| Formula | Space group | System | Theory | Result | observed |
|---|---|---|---|---|---|
| WMoS4 | Pm | +2.25% (001) biaxial strain | GW (G0W0 from PBEsol) | calculated band gap 1.06 eV | unstrained WMoS4 (alloy, P63/mmc): band gap = 1.4 eV (photoluminescence at ambient conditions) |
| GeSi2O6 | C2 | [010]–[100] shear strain: +3% | HSE06@PBE | calculated band gap 6.68 eV | - |
| ZrGeO4 | Pmma | - | rigid-ion Morse (force field) | volume per atom 12.4 Å3/atom | ZrGeO4 (I41/a): volume = 10.41 Å³/atom (diffraction) |
| HfZrGe2O8 | P422 | - | GGA-PBEsol | formation energy per atom -2.68 eV/atom | - |